According to r2SCAN, Y2MgCu2 (space group P4/mbm) has a volume per atom of 21.6 Å³/atom. In experiments on it, the volume is 21.76 Å³/atom (diffraction). At the r2SCAN level, intermetallic Ta2Ru3Sn2 (space group R3m, No. 160) shows a volume per atom of 17.4 Å³/atom. At the r2SCAN level, AlHf3C2 MAX phase (space group P63/mmc, No. 194) shows a volume per atom of 15.2 Å³/atom. At the r²SCAN+rVV10 level, the vanadium boride V2B3 (space group Cmcm, No. 63) shows a volume per atom of 8.2 Å³/atom. Measurements on it find a volume of 8.41 Å³/atom (diffraction). At the r²SCAN+rVV10 level, 1T-NbS2 (space group P-3m1) shows a volume per atom of 19.4 Å³/atom. According to r2SCAN, the cerium aluminum germanide Ce2AlGe6 (space group C2/m, No. 12) has a volume per atom of 21.3 Å³/atom. According to r²SCAN+rVV10, the lanthanum tin antimonide La2SnSb (space group R-3m, No. 166) has a volume per atom of 34.9 Å³/atom. According to r²SCAN+rVV10, ordered Mg0.75Hg0.25Te (space group P-43m, No. 215) has a volume per atom of 33.7 Å³/atom. At the r²SCAN+rVV10 level, KTe2F9 (space group P-1) shows a volume per atom of 15.3 Å³/atom. According to r²SCAN+rVV10, Pb3GeO5 (space group P21, No. 4) has a volume per atom of 16.6 Å³/atom. When it is measured, the volume is 16.69 Å³/atom (diffraction). At the r2SCAN level, ThHfZr2N4 (space group R3m) shows a volume per atom of 13.1 Å³/atom. At the r²SCAN+rVV10 level, the bismuth scandium sulfide BiScS2 (space group C2/c, No. 15) shows a volume per atom of 24.4 Å³/atom.